First-principles data

rhombohedral ScAlCr$_{2}$S$_{6}$ (No. 146)
functional: r²SCAN
E_above_hull: 68 meV atom⁻¹
atomization energy per atom: 4.56 eV/atom
mass density: 3.38 g/cm³

triclinic C$_{12}$H$_{14}$BrCuN$_{2}$ (No. 2)
functional: r2SCAN+rVV10
density of states effective mass for electrons: 4.6 m_0
effective density of states at the conduction band edge at room temperature: 2.5e+20 per cm³
energy distance from the lowest conduction band to the next: 0.23 eV
hole density-of-states effective mass: 20 m_0
effective density of states at the valence band edge at room temperature: 2.2e+21 per cm³
E(VB) − E(VB−1): 0.00 eV

monoclinic MnSbTe$_{4}$ (No. 12)
functional: r2SCAN+rVV10
unscreened plasma frequency: 4.04 eV
RMS Fermi velocity: 6.12 ×10⁵ m/s
ρ·λ: 19.7 ×10⁻¹⁶ Ω m²
lowest free-carrier plasma energy: 3.68 eV
largest principal plasma frequency: 4.43 eV
product of bulk resistivity and mean free path (ρ$_{0λ}$) along the optimal axis: 16.6 ×10⁻¹⁶ Ω m²

orthorhombic Sr$_{2}$Au$_{3}$Al (No. 25)
functional: r²SCAN
formation energy per atom: -0.7 eV/atom

Ta3WRu2 (Imma)
functional: r²SCAN
ε$_{2}$^inter(0.5 eV): 78
ε$_{2}$^inter(0.75 eV): 41
ε$_{2}$^inter(1 eV): 35
ε$_{2}$^inter(1.25 eV): 35
ε$_{2}$^inter(1.5 eV): 38
ε$_{2}$^inter(2 eV): 32

tetragonal Ca$_{4}$La$_{2}$Sb$_{3}$O$_{2}$ (No. 139)
functional: r2SCAN+rVV10
Ca 3d partial density of states at the Fermi level per eV per Ca atom: 0.061
La 5d partial density of states at the Fermi level per eV per La atom: 1.07
La 4f partial density of states at the Fermi level per eV per La atom: 0.11
Sb 5s partial density of states at the Fermi level per eV per Sb atom: 0.002
Sb 5p partial density of states at the Fermi level per eV per Sb atom: 0.038
O 2p partial density of states at the Fermi level per eV per O atom: 0.041

tetragonal Ni$_{9}$Pt$_{2}$Ge (No. 123)
functional: HSE
calculated bandgap: 0.0 eV

orthorhombic TmCuS$_{2}$ (No. 62)
functional: r²SCAN
cell volume per atom: 20 Å^3/atom
experiment: volume 20.40 Å³/atom (diffraction)

hexagonal Y$_{3}$RhPtIn$_{3}$Ge (No. 174)
functional: r²SCAN
G-modulus: 49.2 GPa
Young's modulus (Y): 127 GPa
Poisson's ratio σ: 0.29
mass density: 8.31 g/cm³
inverse volume compressibility: 99.1 GPa
universal elastic anisotropy index: 0.48

orthorhombic GdPdAl (No. 62)
functional: r²SCAN
formation energy per atom: -0.9 eV/atom

orthorhombic Cs$_{2}$VO$_{4}$H (No. 36)
functional: r2SCAN shifted to the HSE06 gap
optical absorption edge at 1 μm⁻¹ (direct transitions only): 5.28 eV
calculated offset of the absorption onset above the band gap: 0.04 eV
optical absorption edge at 10 μm⁻¹ (direct transitions only): 5.38 eV
direct absorption coefficient at 589 nm: 0.00 per μm
maximum theoretical PV efficiency for a 0.5-micrometer-thick absorber (direct absorption only): 0.0 %

monoclinic Ca$_{4}$RuZn (No. 15)
functional: r²SCAN
formation energy per atom: 0.0 eV/atom

CaLa3Zn2 (Pmc21)
functional: r²SCAN
elastic tensor component C$_{11}$: 60.2 GPa
elastic tensor component C$_{12}$: 23.9 GPa
elastic tensor component C$_{13}$: 24.1 GPa
elastic tensor component C$_{22}$: 55.0 GPa
elastic tensor component C$_{23}$: 26.6 GPa
elastic tensor component C$_{33}$: 39.8 GPa

monoclinic Y$_{4}$SiAsTe$_{2}$ (No. 10)
functional: r2SCAN+rVV10
electron occupation of the 4d subshell per yttrium atom: 2.0
electron occupation of the 3p subshell per silicon atom: 3.3
E$_{F}$-referenced center of mass of the occupied Si 3p partial DOS: -1.89 eV
electron occupation of the 4s subshell per arsenic atom: 1.5
E$_{F}$-referenced center of mass of the occupied As 4s partial DOS: -11.22 eV
electron occupation of the 4p subshell per arsenic atom: 4.0

tetragonal Ca$_{2}$ScPt$_{4}$Si$_{3}$ (No. 115)
functional: r²SCAN
density of states at the Fermi level: 0.43 per eV per atom

monoclinic Sr₂CdWO₆
functional: r²SCAN
average Bader volume per Sr atom: 16.3 Å^3
average Bader volume per Cd atom: 13.7 Å^3
average Bader volume per W atom: 8.5 Å^3
average Bader volume per O atom: 13.6 Å^3

trigonal ordered MoTe$_{1.5}$Se$_{0.5}$ (No. 156)
functional: HSE
calculated bandgap: 1.0 eV

hexagonal CaTa$_{3}$S$_{6}$ (No. 193)
functional: r²SCAN
cell volume per atom: 21 Å^3/atom

monoclinic Sc$_{6}$HfZr$_{2}$ (No. 12)
functional: r²SCAN
B$_{0}$: 67 GPa

orthorhombic Mn$_{2}$RhS$_{4}$ (No. 74)
functional: HSE
calculated bandgap: 0.1 eV

trigonal Sc$_{2}$CoAgSn$_{2}$ (No. 156)
functional: r²SCAN
density of states at the Fermi level: 0.49 per eV per atom

tetragonal Ca$_{2}$InSn (No. 123)
functional: r²SCAN
L*: 84
redness (a*): 1
CIELAB b*: 17
C* (CIELAB color): 17

monoclinic YAlTe$_{2}$ (No. 6)
functional: r2SCAN+rVV10
E_above_hull: 85 meV atom⁻¹
atomization energy per atom: 4.35 eV/atom
mass density: 5.82 g/cm³
formation energy with SOC: -1.070 eV/atom

monoclinic KSnPS$_{4}$ (No. 14)
functional: r²SCAN
elastic tensor component C$_{44}$: 12.7 GPa
elastic tensor component C$_{55}$: 11.9 GPa
elastic tensor component C$_{66}$: 8.2 GPa
elastic tensor component C$_{15}$: 0.2 GPa
elastic tensor component C$_{25}$: 3.7 GPa
elastic tensor component C$_{35}$: 4.1 GPa